{"formula": "barium zinc fluoride", "sg": "Cmc2₁", "xc": "HSEsol", "static k value": 12}
{"formula": "Sn2Ta2O7", "sg": "Fd-3m", "case": "on the r2SCAN structure", "xc": "G0W0@r2SCAN, plus r2SCAN's shift by spin-orbit coupling", "calculated E_gap [eV]": 2.6}
{"formula": "o-lithium tetrahydridoborate", "xc": "B3LYP", "atomic volume [A^3/atom]": 9}
{"formula": "B1 strontium monosulfide", "case": "on the r2SCAN+rVV10 structure", "expt.": "cohesive energy 218.4 kcal/mol (experimental atomization energy per formula unit)", "xc": "diffusion Monte Carlo", "cohesion energy [eV atom⁻¹]": 4.73}
{"formula": "rock-salt CrN", "sg": "Fm-3m", "xc": "revPBE+D3", "remark": "the same as without the splitting, since it is a metal in revPBE+D3", "highest zone-centre mode frequency (LO/TO splitting included) [cm^-1]": 559}
{"formula": "D023 hafnium trialuminide", "sg": "I4/mmm", "expt.": "formation enthalpy -148 kJ/mol (powder, 300 K, high-temperature direct drop calorimetry)", "xc": "B3LYP", "enthalpy of formation [eV atom⁻¹]": -0.5}
{"formula": "spinel iron thiochromite", "sg": "Fd3̄m", "expt.": "saturation moment per atom 0.214 μB (spinel)", "xc": "MS2", "remark": "in its own antiferromagnetic order", "net magnetization [μB/atom]": 0.0}
{"formula": "rock salt stannous telluride", "sg": "Fm3̄m", "expt.": "zone-centre TO phonon 3.2 meV (rock salt, 4 K)", "xc": "AM05", "remark": "without LO-TO splitting", "highest phonon wavenumber at q = 0 (without LO–TO splitting) [cm^-1]": 22}